Calculated properties

compound  space group  system  functional  remark  calculated band gap Eg [eV]  measured
rhombohedral InAu2Sb  R-3m  +1.6% axial strain in the [1-100] direction  HSEsol  -  0.00  -
hexagonal RbVCl3  P6_3/mmc  -  HSE06  not the ground state; doubtful: the run may have ended in a false, metastable or unconverged electronic or spin state  0.00  -
orthorhombic AuAlS2  Pccm  -  TASK  -  2.34  -
Pb6HgTe7  I4/mmm  -  HISS+SOC  -  0.19  -
hexagonal Pt5Sn  P-62m  -  HSE06  -  0.00  -
rhombohedral Mo2TiTe6  R-3  same cell size and shape as Hf2TiTe6  r2SCAN+rVV10  -  0.00  -
GaAl3N4  P3m1  +1.5% uniaxial strain along [0001], other dimensions held  DSH  -  5.16  Al0.75Ga0.25N (alloy, wurtzite, P63mc): band gap 5.25 eV (film, 300 K, deep-UV photoluminescence)
orthorhombic NbSi2  Cmcm  -  SG4  -  0.00  NbSi2 (P6222): band gap 0 eV (a metal, no gap)
monoclinic Ti5In  P2/m  -  HSE06  -  0.00  -
trigonal LiRhS2  P-3m1  -  HSE06  -  1.96  -
cubic AlSb  -  -1% axial strain in the [111] direction  PBEsol+D3(BJ)  -  1.00  unstrained AlSb (cubic, F-43m): band gap 1.62 eV (298 K)
trigonal Zr4Si2CN  P-3m1  -  HSE06  -  0.00  -
monoclinic Zn3STeSe  Cc  -  HSE06  -  2.36  -
trigonal Sn3SSe3Te2  P3m1  -  HSE12s+SOC  -  0.00  -
tetragonal ScZrNi2  P4/mmm  same cell size and shape as ScZrRu2  HSE06  -  0.00  -
Pt3Pd  I4/mmm  -  vdW-DF-C09  -  0.00  -
trigonal CsLiSnF6  P312  same cell size and shape as CsLiTiF6  LDA  -  5.31  -
orthorhombic CdBe3Te4  Pmm2  -  PBEsol  -  1.62  -
hexagonal Gd2O3  P-3m1  [1-100]–[0001] shear strain: +2.25%  HSE06  doubtful: the k-points may have missed a band edge, or a crossing of bands  5.49  unstrained Gd2O3 (Ia-3): band gap 5.4 eV (at an unstated temperature)
monoclinic FeCr2S4  C2/m  -  HSE06  -  0.00  -
tetragonal InSe  I4/mmm  -  r2SCAN+rVV10  -  0.00  InSe (γ, R3m): band gap 1.25 eV (single crystal, 298 K, PL peak energy, exfoliated multilayer flake about 20 nm thick, photoluminescence)
tetragonal MgCuP  P4/nmm  -  LDA  doubtful: the gap is so narrow that the bands may be crossed or inverted  0.04  -
trigonal Y3TeS2  P-3m1  -  LDA  -  0.00  -
SrAuBi  I41md  -  HSE06  -  0.00  -
orthorhombic CuAgWS4  I222  -  DD-r2SCANH  -  2.55  -
trigonal Sc2InAl3N6  P-3m1  +1.6% biaxial strain parallel to (0001), zero out-of-plane strain  GAM  -  1.13  -
tetragonal YMoPb  P4/nmm  -  rMS-RPBEl  -  0.00  -
hexagonal ScTiRh  P-62m  -  r2SCAN  -  0.00  -
orthorhombic Ta5NbS4  Cmmm  -  r2SCAN+D3(BJ)  -  0.00  -
rhombohedral VTaC2  R-3m  -  r2SCAN+SOC  -  0.00  -
double perovskite Ba2YSbO6  -  -  mBJ  -  5.24  -
hexagonal SrCd2Al3  P6/mmm  -  HSE06  -  0.00  -